DFT results

We ran MACE-MPA-0 (machine-learned potential) on SnSi4C3Ge2 (#156) and found that its bulk modulus is 98 GPa. When ordered Mg0.8Zn0.2O (#139) is calculated with PBE, the electron effective mass is 0.34 m_e. When HfSeS (#164) (biaxially strained by +1.5% in the (0001) plane) is calculated with PBE+D3(BJ) (remark: without LO-TO splitting), the highest zone-center phonon is 312 cm-1. We ran HSE06@PBE on C2Si (#156) (biaxially strained by -3.6% in the (0001) plane) and found that its theoretical band gap is 1.72 eV. When SrCa3Mn2O8 (P4mm) is calculated with PBE+U, the largest spin moment on one atom is 2.960 μB. When full-Heusler GaCoFe2 (#225) is calculated with PBE, the density of states within about 0.2 eV of the Fermi level is 1.121 states/eV per atom, the mean Fermi velocity is 2.789 10⁵ m/s, the spin polarisation near the Fermi level is -59.91 % and the largest spin moment on one atom is 2.214 μB. When SnCuIn2 (#156) is calculated with PBEsol, the density of states within about 0.2 eV of the Fermi level is 0.458 states/eV per atom and the mean Fermi velocity is 9.496 10⁵ m/s. When PtZrSi (#62) (biaxially strained by +3% in the (001) plane) is calculated with r2SCAN+D3(BJ), the volume is 16.8 Å³/atom. Experiment gives unstrained PtZrSi (Pnma) a volume of 16.17 Å³/atom (295 K, diffraction). When a 2D sheet of GaIn3Se3S (ε_biax = -1.5% in plane) is calculated with HSE06@PBE, the electron affinity is 3.81 eV. We ran r²SCAN on Al2Sc5P7 (#12) (biaxially strained by +2% in the (010) plane) and found that its longest distance from P to its first shell of neighbours is 2.753 Å and its strain normal to the (010) plane is -0.839 %. We ran PBEsol on NbP (#109) (biaxially strained by +1.5% in the (110) plane) and found that its lattice constant a is 3.332 Å, its lattice constant c is 11.47 Å, its density is 6.462 g/cm³, its mean distance to the nearest neighbour is 2.519 Å, its shortest distance from P to its first shell of neighbours is 2.519 Å and its longest distance from P to its first shell of neighbours is 2.564 Å. Experiment gives unstrained NbP (tetragonal, I41md) a density of 6.5 g/cm³ (298 K). Experiment gives unstrained NbP (β, NbAs type, I41md) a = 3.334, c = 11.378 Å. When a 2D sheet of WTe2 is calculated with PBEsol, the mean distance to the nearest neighbour is 2.716 Å, the height between the outermost atoms is 3.627 Å, the lattice constant a is 3.501 Å and the mean distance from the Te site to its 3 nearest neighbours is 2.716 Å. When ordered HgSe0.4Te0.6 (#160) (biaxially strained by +2% in the (001) plane) is calculated with AM05, the theoretical band gap is 0.00 eV. When Lu2ScAlO6 (I4/m) (at 16 GPa) is calculated with r²SCAN, the lattice constant a is 5.214 Å, the lattice constant c is 7.507 Å, the density is 8.427 g/cm³, the mean distance to the nearest neighbour is 1.926 Å, the shortest distance from O to its first shell of neighbours is 1.792 Å and the longest distance from O to its first shell of neighbours is 2.271 Å. We ran r²SCAN on hexagonal VSi2 (uniaxial strain ∥ [11-20]: -2.4%) and found that its volume is 12.3 Å³/atom. Experiment gives unstrained VSi2 (P6422) a volume of 12.82 Å³/atom (diffraction). When MnPt2Fe3 (#123) is calculated with PET-OMat-S (machine-learned potential), the elastic constant C44 is 141.8 GPa. When NiVSi (#216) (biaxially strained by +3% in the (111) plane) is calculated with LDA, the theoretical band gap is 0.00 eV. We ran PBE on a 2D sheet of GeS and found that its electron affinity is 3.29 eV. When VOCl (#59) (biaxially strained by +0.75% in the (001) plane) is calculated with r2SCAN+D3(BJ), the volume is 16.4 Å³/atom. Experiment gives unstrained VOCl (Pmmn) a volume of 16.44 Å³/atom (diffraction). When Ba2SrF6 (#164) (under +2.25% shear between [0001] and [11-20]) is calculated with PBEsol (remark: doubtful), the hole mass (harmonic mean over directions) is 5.377 m_e. We ran MACE-MPA-0 (machine-learned potential) on AlPO4 (#82) (-2.25% (001) biaxial strain, out-of-plane dimension fixed) and found that its energy relative to the unstrained cell is 2.383 meV/atom and its mean in-plane stress, positive in tension is -1.033 GPa. We ran PET-OMAD-S+D3(BJ) (machine-learned potential) on CsRbSnI6 (F-43m) (+1.5% uniaxial strain along [111]) and found that its energy relative to the unstrained cell is 0.800 meV/atom and its uniaxial stress, positive in tension is 0.432 GPa. When Co3Ge2S2 (#166) (uniaxial strain ∥ [0001]: +1.2%) is calculated with PBEsol, the mean transverse strain is -0.352 %. We ran r²SCAN on a sheet of FeS (+0.75% uniaxial strain in its plane, at right angles to a shortest lattice vector) and found that its density of states within about 0.2 eV of the Fermi level is 0.448 states/eV per atom.